Calculated properties

r²SCAN gives Sc2Zr3CoNi4Sn5 in C2, #5 (remark: the magnetic order is undecided) a largest atomic moment of 1.67 μB, a magnetisation of 0.08 T, a size of the spin polarisation at Fermi level of 8 % and a lead of parallel spins over the best other order of -1 meV per magnetic atom.
r²SCAN gives La2YGa in P4/mmm, #123 an energy of formation of -0.28 eV per atom.
r2SCAN+rVV10 gives Ba2Mg(BO3)2 in R-3m, #166 a volume of 12.3 Å³ per atom. Experimentally, it has a volume of 12.38 Å³/atom (diffraction).
r²SCAN gives Nb16Al7C8P in P-6m2, #187 a volume of 14.4 Å³ per atom.